Simulation summary

r²SCAN predicts that a (110)-oriented surface of cubic TiFeIrGa intermetallic (F-43m) (film 10.5 angstroms in thickness) (remark: doubtful) has an E_surf of 2.2 J/m^2.

optB88-vdW predicts that S substituting for N (site 7 of 8) in YScN2 (Pmm2) (1 in 16) has a calculated E_LUMO − E_HOMO of 0.000 eV.

MVS gives beta-InSe (P63/mmc) a calculated widest DOS gap near the Fermi level E_F of 1.751 eV and a calculated E_LUMO − E_HOMO of 1.751 eV. Experimentally, it has a band gap of 1.28 eV.

HSE06+D3 predicts that monoclinic Hf3TiS6Se2 (Cm) has a cell volume per atom of 23 A^3/atom.

HSE predicts that a La substitutional on Ba (La_Ba) (next to 3 Ba, 12 Mg and 1 Sr) in trigonal ordered Ba0.75Sr0.25Mg2 (P3m1) (1 in every 9 substituted) has a D(E) averaged from about 0.4 eV below to about 0.4 eV above E_F of 0.690 states/eV per atom.

rVV10 gives a sheet of SnPt3S2Se6 (Pm) (2 layers) (remark: doubtful) an E_vac − E_CBM of 5.1 eV.

r²SCAN gives Br substituting for S in a sheet of Mo2SSe2Te (25% Br) a distance between the outermost atomic planes of 3.678 Å, a mean distance between the dopant and its 3 nearest neighbours of 2.680 Å and a change in the in-plane area per atom of 1.479 %.

GGA-PBEsol predicts that a (11-20)-oriented surface of trigonal magnesium lanthanum nickel phosphide (MgLaNi2P2) (P-3m1) (film 7.9 angstroms in thickness) has an E_surf of 1.3 J/m^2.

GGA-PBEsol predicts that the (010) surface of Sc5GaN6 (C2/m) (14.1 Å film) has an E_vac − E_CBM of 3.0 eV.

HSE gives the (110) surface of HfZrTi2N4 (P4mm) (4.4 Å film) a D(E) averaged from about 0.2 eV below to about 0.2 eV above E_F of 0.366 states/eV per atom.

r²SCAN predicts that a neutral Ti-on-Zn antisite (site 5 of 5) in TiAg3Zn12 (P4/mmm) (32-atom cell, from the pure elements) has an E_form of 0.2 eV.

vdW-DF2 predicts that a neutral In vacancy (7-fold site) in Ba3Mg2In7 (C2/m) (36-atom cell, from the pure elements) (remark: doubtful: it includes the strain energy of another functional's geometry) has an E_form of 0.3 eV.

r2SCAN+rVV10 gives Ru substituting for Zr in ZrSe3 (P21/m) (1 in 8) a substitutional energy of 5.2 eV.

SG4 gives a (110)-oriented surface of tetragonal AgCu4Zn5 intermetallic (P4/mmm) (film 8.1 angstroms in thickness) (remark: doubtful) a D(E) averaged from about 0.2 eV below to about 0.2 eV above E_F of 0.270 states/eV per atom.

r²SCAN predicts that a Cu substitutional on W (Cu_W) (next to 8 W) in cubic FeW3 intermetallic (Fm-3m) (1 in every 24 substituted) has a D(E) averaged from about 0.4 eV below to about 0.4 eV above E_F of 0.605 states/eV per atom, a spin polarisation near the Fermi level of 27.60 %, a total magnetization of the cell of 16.41 μB and a largest atomic spin magnetic moment of 2.455 μB.

GGA-PBEsol gives orthorhombic magnesium rhodium silicide (Mg2Rh3Si) (Cmmm) a D(E) averaged from about 0.4 eV below to about 0.4 eV above E_F of 0.248 states/eV per atom.

GGA-PBEsol predicts that a (11-20) film of YAu2In (about 9 Å thick (on the ordered crystal's own axes), with Cu for the outermost Au) (remark: doubtful) has a D(E) averaged from about 0.2 eV below to about 0.2 eV above E_F of 0.597 states/eV per atom.

LDA predicts that beta-Mn3Al9Si (remark: doubtful: the moment doesn't fit the electron count, so bands are partly filled on this k-mesh) has a largest atomic spin magnetic moment of 0.885 μB.

GGA-PBEsol gives Rb2K4SbBi (P-6m2) an incompressibility of 12 GPa.

GGA-PBEsol predicts that tetragonal AuCu2Zn intermetallic (I-4m2) has a cell volume per atom of 13 A^3/atom.

HSE predicts that a neutral Bi monovacancy (V_Bi) (site 1 of 2) in tetragonal Sr8PtBi5 intermetallic (I-4) (28-atom cell, chemical potentials of the pure elements) (remark: doubtful: it includes the strain energy of another functional's geometry) has an E_form of 1.0 eV.

GGA-PBEsol predicts that a (11-20)-oriented surface of trigonal FeCo4Ni intermetallic (P3m1) (film 4.9 angstroms in thickness) has an E_surf of 2.8 J/m^2.

DD-RSH-CAM predicts that wolframite InTaO4 (P2/c) has a calculated widest DOS gap near the Fermi level E_F of 6.616 eV and a calculated E_LUMO − E_HOMO of 6.616 eV.

r²SCAN gives a (100)-oriented surface of orthorhombic Ba3Sr2Ca intermetallic (Cmmm) (film 6.6 angstroms in thickness) a WF of 2.3 eV.

r²SCAN gives gamma-copper(I) iodide (F-43m) a calculated widest DOS gap near the Fermi level E_F of 1.677 eV and a calculated E_LUMO − E_HOMO of 1.677 eV. As measured, CuI (F-43m) has a band gap of 2.95 eV (298 K).

PET-OMAD-S (machine-learned potential) gives monoclinic tin germanide (SnGe5) (P2_1/m) a cell volume per atom of 25 A^3/atom.

r²SCAN gives a Bi substitutional on Te (Bi_Te) in monoclinic strontium tellurite (P2_1/c) (1 in every 8 substituted) a substitutional energy of 1.9 eV.

LDA predicts that a neutral Hf-on-Ni antisite (Hf_Ni) in tetragonal Hf4NiAl intermetallic (I422) (24-atom cell, chemical potentials of the pure elements) (remark: doubtful: it includes the strain energy of another functional's geometry) has an E_form of 1.3 eV.

LDA (VWN) gives trigonal scandium tin lead sulfide (Sc6SnPbS) (P3m1) a D(E) averaged from about 0.4 eV below to about 0.4 eV above E_F of 1.167 states/eV per atom.

GGA-PBEsol gives tetragonal W3GeSi5 (I4mm) a lowest Γ-point phonon frequency excluding acoustic modes (imaginary reported as negative) of 108.8 cm^-1.

HSE gives orthorhombic potassium sodium phosphide (KNa2P) (Pmmn) a ΔE_f of -0.3 eV atom⁻¹.

HSE03+SOC gives a (100) surface slab of Sc3SiN (roughly 9 angstroms thick, using the ordered phase's crystallographic axes) a WF of 2.4 eV.